Calculated properties

When SnTe (Fm-3m) is measured, the volume is 31.55 Å³/atom (diffraction).
Task: estimate the r²SCAN+rVV10 result for CsCl-type SnTe.
Answer: volume 28.7 Å³/atom

Task: estimate the r2SCAN result for Ac1 Mn2 O6 (space group P-31m, #162).
Answer: volume 12.6 Å³/atom

Task: estimate the HSE06 result for Ag2 Ga1 In1 Se4 (space group I-4, #82).
Answer: volume 26.6 Å³/atom

Task: estimate the vdW-DF3-opt2 result for Sn1 Te4 Zr1 (space group Cmc2₁, #36).
Answer: volume 31.3 Å³/atom

Q: What does r²SCAN+U give for Cl6 Mn1 Nb1 (space group P-31c, #163)?
A: The volume is 27.1 Å³/atom.

Q: What does r2SCAN give for Pd1 Sb2 Y2 (space group P6₃mc, #186)?
A: The volume is 25.6 Å³/atom.

Q: What does r²SCAN+rVV10 give for BaCu2GeSe4 (space group P3121)?
A: The volume is 24.6 Å³/atom.

Q: What does r2SCAN give for Co2Ru (space group Fd-3m)?
A: The volume is 12.0 Å³/atom.